Calculated properties

formula; space group; system; functional; remark; result; expt.
hexagonal Sn2Pd6Si; P-62m; -; vdW-DF-cx; -; near-Fermi-level density of states (DOS, window half-width ≈ 0.2 eV) 0.240 states/eV per atom; -
Cs8AgAuBr6; Immm; -; MACE-MPA-0 (machine-learned potential); -; V/N 50.3 A^3/atom; -
Bi3Pd2Sr2; -; (100)-oriented film, ca. 11 Å thick, in the ordered crystal's own setting, outermost Bi sites occupied by Sb; vdW-DF-cx; -; near-Fermi-level density of states (DOS, window half-width ≈ 0.2 eV) 0.311 states/eV per atom; -
trigonal TaGe2; P3_212; Ta-site W, 1/9 substitution; PET-OMAD-S (machine-learned potential); -; energy of substitution 1.05 eV; -
triclinic Zn6S3SeTe2; P1; S-site As (site 1 of 3), 1/6 substitution; LDA; doubtful: it includes the strain energy of another functional's geometry; energy of substitution 2.00 eV; -
Fe2Pt2Pd5; C2/m; (010) surface, 5.7 Å film; EAM (force field); -; surface energy γ 1.94 J/m^2; -
orthorhombic GaVO3; Cmcm; -; HSE06; not the ground state; V/N 10.1 A^3/atom; -
L10 NiFe; P4/mmm; -; LDA; -; "near-Fermi-level density of states (DOS, window half-width ≈ 0.4 eV) 0.929 states/eV per atom; degree of spin polarisation around EF -5.97 %; maximum site-projected spin moment 2.401 Bohr magnetons"; NiFe (alloy, Fm-3m): ordered moment 2.6 μB (for Fe, neutron diffuse scattering)